Calculated properties

formula & symmetry & system & measured & theory & remark & result \\
\hline
HfVZn & P4/nmm & - & - & r2SCAN meta-GGA & - & density of states within about 0.2 eV of the Fermi level 0.974 states/eV per atom; Drude plasma energy (mean over directions) 4.099 eV; Drude plasma energy (in the basal plane) 4.808 eV; Drude plasma energy (along c) 2.043 eV; resistivity times mean free path, ρλ (mean over directions) 10.46 10⁻¹⁶ Ω m²; resistivity times mean free path, ρλ (in the basal plane) 7.787 10⁻¹⁶ Ω m² \\
InGa$_2$BSb$_3$P & Cm, no. 8 & ε$_{biax}$ = -1% in the (010) plane & - & r2SCAN meta-GGA & without LO-TO splitting & top optical phonon 579 cm⁻¹ \\
YAu$_2$Si$_2$ & I4/mmm, no. 139 & - & - & r2SCAN meta-GGA & without LO-TO splitting & top optical phonon 485 cm⁻¹ \\
cubic perovskite strontium metasilicate & - & - & SrSiO3 (C2/c): volume = 14.87 Å³/atom (293 K, diffraction) & PBEsol+D3 & - & volume 9.7 Å³ per atom \\
Zr$_3$Si$_3$N$_8$ & R$\bar{3}$m, no. 166 & - & - & HSE06 hybrid DFT & - & lattice constant a 5.884 Å; lattice constant c 15.12 Å; density 5.163 g/cm³; mean distance to the nearest neighbour 1.967 Å \\
Pb$_4$CdSTe$_4$ & R$\bar{3}$m, no. 166 & - & - & DD-r²SCANH & - & calculated smallest direct gap 1.158 eV \\
Zr$_4$IrCu & Cmmm, no. 65 & - & - & GGA-PBEsol & - & energy of formation -0.40 eV per atom \\
TaRh & P4/mmm & - & - & GGA-PBEsol & - & resistivity times mean free path, ρλ (mean over directions) 6.138 10⁻¹⁶ Ω m²; resistivity times mean free path, ρλ (in the basal plane) 6.196 10⁻¹⁶ Ω m²; resistivity times mean free path, ρλ (along c) 6.025 10⁻¹⁶ Ω m²; Poisson's ratio (Hill average) 0.340; longitudinal speed of sound in a polycrystal 5.021 km/s; transverse speed of sound in a polycrystal 2.472 km/s \\
TaCoAl & Imma, no. 74 & - & - & MACE-MPA-0 (machine-learned potential) & without LO-TO splitting & top optical phonon 438 cm⁻¹ \\
ScAu$_2$Sb & P4/mmm, no. 123 & - & - & HSE06 hybrid DFT & doubtful: it includes the strain energy of another functional's geometry & energy of formation -0.54 eV per atom \\
AgCuF$_6$ & P312, no. 149 & - & - & HSE06 hybrid DFT & - & bulk modulus 74 GPa \\
Ca$_2$Al$_3$ & Fdd2, no. 43 & - & - & optB86b-vdW & - & density of states within about 0.2 eV of the Fermi level 0.487 states/eV per atom \\
SrZnAsF & P4/nmm, no. 129 & - & - & PBEsol+D3(BJ) & doubtful: it includes the strain energy of another functional's geometry & energy of formation -1.93 eV per atom \\
TaAsO$_5$ & P4/nmm, no. 129 & - & - & r2SCAN meta-GGA & - & volume 12.8 Å³ per atom \\
Ba2Ag2SeTeF2 & P4mm & +3% biaxial strain in the (100) plane & - & PET-MAD-S 1.6 (machine-learned potential) & - & lowest optical phonon at the zone centre (negative if imaginary) 42.83 cm⁻¹ \\
Sr$_2$AuP & R$\bar{3}$m, no. 166 & - & - & GGA-PBEsol & - & longitudinal speed of sound in a polycrystal 3.286 km/s; transverse speed of sound in a polycrystal 1.840 km/s; elastic Debye temperature 196.1 K \\
Mg$_2$ScZn$_6$ & P6/mmm, no. 191 & at the lattice parameters of Mg$_2$TiZn$_6$ & - & r2SCAN meta-GGA & - & resistivity at 300 K 20.2 μΩ cm \\
TiVC$_2$ & R3m, no. 160 & - & - & MGGAC & - & density of states within about 0.2 eV of the Fermi level 0.587 states/eV per atom; mean Fermi velocity 2.416 10⁵ m/s \\
stannite Cu$_2$CdSnTe$_4$ & - & +1.6% axial strain in the [001] direction & - & r2SCAN meta-GGA & - & mean transverse strain -0.592 % \\
BaVF6 & R-3m & - & - & GGA-PBEsol & - & volume 13.9 Å³ per atom \\
Ta$_4$Cr & I4/m, no. 87 & - & - & HSEsol & - & density of states within about 0.2 eV of the Fermi level 0.770 states/eV per atom \\
W$_2$RuAg & Cmmm, no. 65 & - & - & SOGGA11 & - & energy of formation 0.44 eV per atom \\
Sr2ZrO4 & Pbam & - & - & r2SCAN meta-GGA & - & volume 15.0 Å³ per atom \\
ordered Zn$_{0.75}$Hg$_{0.25}$S & Cmmm, no. 65 & - & - & HSE06 hybrid DFT & doubtful & calculated band gap 0.39 eV \\
Mo$_2$Cu & I4/mmm, no. 139 & at the lattice parameters of Mo$_2$Al & - & r2SCAN meta-GGA & - & density of states within about 0.2 eV of the Fermi level 0.961 states/eV per atom; mean Fermi velocity 3.287 10⁵ m/s; Drude plasma energy (mean over directions) 5.239 eV; Drude plasma energy (in the basal plane) 5.433 eV; Drude plasma energy (along c) 4.827 eV; resistivity times mean free path, ρλ (mean over directions) 7.853 10⁻¹⁶ Ω m² \\
BaMgPF & P4/nmm, no. 129 & - & - & PET-OMAD-S (machine-learned potential) & - & elastic constant C44 27.52 GPa; Poisson's ratio (Hill average) 0.254; longitudinal speed of sound in a polycrystal 4.588 km/s; transverse speed of sound in a polycrystal 2.636 km/s; elastic Debye temperature 312.4 K \\
Zr2Nb2VN5 & P3m1 & - & - & DFT-LDA & - & density of states within about 0.2 eV of the Fermi level 0.368 states/eV per atom \\
Hf2PdAl3 & R-3m & - & - & r2SCAN meta-GGA & - & volume 16.9 Å³ per atom \\
Hg$_3$ZnS$_3$Te & R3m, no. 160 & - & - & r2SCAN meta-GGA & - & energy of formation -0.35 eV per atom \\
BaAgSi$_2$P$_3$ & P2$_1$/m, no. 11 & at the lattice parameters of BaCuSi$_2$P$_3$ & - & GGA-PBEsol & doubtful & mean electronic relative permittivity 11.76; long-wavelength refractive index (mean over directions) 3.430 \\
Ca$_2$InNi$_2$ & Immm, no. 71 & - & - & GGA-PBEsol & - & volume 20.2 Å³ per atom \\
CsKLuInCl$_6$ & R3, no. 146 & - & - & HSE06 hybrid DFT & - & calculated smallest direct gap 4.409 eV \\